DFT (r2SCAN) predicts that Ba3Ga2Sn4 (C2/m) has a calculated band gap with spin-orbit coupling of 0.00 eV.

DFT (r2SCAN) predicts that orthorhombic La2AuSn (Amm2) has a calculated band gap with spin-orbit coupling of 0.00 eV.

DFT (r2SCAN) predicts that cubic HoPt3 (Pm-3m) (remark: 4f levels left out) has a calculated band gap with spin-orbit coupling of 0.00 eV.

DFT (r2SCAN) predicts that SrNiIrSn2 (P4/nmm) has a calculated band gap with spin-orbit coupling of 0.00 eV.

hybrid DFT (HSE06) predicts that tetragonal BaNiPdSb2 (I-4m2) has a calculated band gap with spin-orbit coupling of 0.00 eV.

DFT (r2SCAN) predicts that trigonal Ba2IrIn6 (P-3m1) has a calculated band gap with spin-orbit coupling of 0.00 eV.

DFT (r2SCAN) gives Y2Pd3AuGa4 (P-4m2) a calculated band gap with spin-orbit coupling of 0.00 eV.

As measured, HgIn (R-3m) has a band gap of 0 eV (a metal, no gap). DFT (r2SCAN) predicts that rhombohedral HgIn (R-3m) has a calculated band gap with spin-orbit coupling of 0.00 eV.

hybrid DFT (HSE06) predicts that triclinic Sn3Bi3Sb (P-1) has a calculated band gap with spin-orbit coupling of 0.00 eV.

DFT (r2SCAN) gives orthorhombic CePtH (Cmcm) a calculated band gap with spin-orbit coupling of 0.00 eV.

DFT (r2SCAN) predicts that hexagonal Ag6InBi (P-6m2) has a calculated band gap with spin-orbit coupling of 0.00 eV.

DFT (r2SCAN) predicts that tetragonal La2Ag4Al3Sn (P-4m2) has a calculated band gap with spin-orbit coupling of 0.00 eV.

DFT (r2SCAN) gives trigonal MoPd2Au2 (P-3m1) a calculated band gap with spin-orbit coupling of 0.00 eV.

DFT (r2SCAN) predicts that tetragonal V8Os (I4/mmm) has a calculated band gap with spin-orbit coupling of 0.00 eV.

DFT (r2SCAN) gives ScHfAu4 (P4/mmm) a calculated band gap with spin-orbit coupling of 0.00 eV.

Experiment gives SnS0.8Se0.2 (alloy, orthorhombic, Pnma) a smallest direct gap of 1.2 eV (film, UV-Vis transmission). hybrid DFT (HSE06) predicts that Sn5SeS4 (C2/m) has a calculated band gap with spin-orbit coupling of 0.16 eV.

DFT (r2SCAN) predicts that rhombohedral Ta2Nb5Ni6 (R-3m) has a calculated band gap with spin-orbit coupling of 0.00 eV.

DFT (r2SCAN) predicts that LaRhPtSb2 (P4/nmm) has a calculated band gap with spin-orbit coupling of 0.00 eV.

DFT (r2SCAN) predicts that orthorhombic Fe3Ni2Ir (Cmmm) has a calculated band gap with spin-orbit coupling of 0.00 eV.

DFT (r2SCAN) gives hexagonal Th2Fe7 a calculated band gap with spin-orbit coupling of 0.00 eV.

DFT (r2SCAN) gives tetragonal V2AlSb3 (P-4m2) a calculated band gap with spin-orbit coupling of 0.00 eV.

hybrid DFT (HSE06) gives orthorhombic La4SbTeS2 (Imma) a calculated band gap with spin-orbit coupling of 0.00 eV.

DFT (r2SCAN) gives tetragonal V3RuIr2 (P4/mmm) a calculated band gap with spin-orbit coupling of 0.00 eV.

DFT (r2SCAN) gives cubic BiTi4S8 (F-43m) a calculated band gap with spin-orbit coupling of 0.00 eV.

DFT (r2SCAN) predicts that Ag5Au2Zn5 (C2/m) has a calculated band gap with spin-orbit coupling of 0.00 eV.

DFT (r2SCAN) predicts that orthorhombic Hf2Cu5Zn5 (Pmmm) has a calculated band gap with spin-orbit coupling of 0.00 eV.

DFT (r2SCAN) predicts that orthorhombic neptunium sesquisulfide (Pnma) has a calculated band gap with spin-orbit coupling of 0.00 eV.

DFT (r2SCAN) predicts that cubic TiTaFeIr (F-43m) has a calculated band gap with spin-orbit coupling of 0.00 eV.

r²SCAN+rVV10 predicts that tetragonal Ba2SrPt4Sb3 (P-4m2) has a calculated band gap with spin-orbit coupling of 0.00 eV.

hybrid DFT (HSE06) predicts that rhombohedral Na4In3GaO8 (R-3m) has a calculated band gap with spin-orbit coupling of 3.75 eV.

DFT (r2SCAN) predicts that orthorhombic EuIr2B2 (Fddd) has a calculated band gap with spin-orbit coupling of 0.00 eV.

DFT (r2SCAN) predicts that PdIr5S8 (F-43m) has a calculated band gap with spin-orbit coupling of 0.00 eV.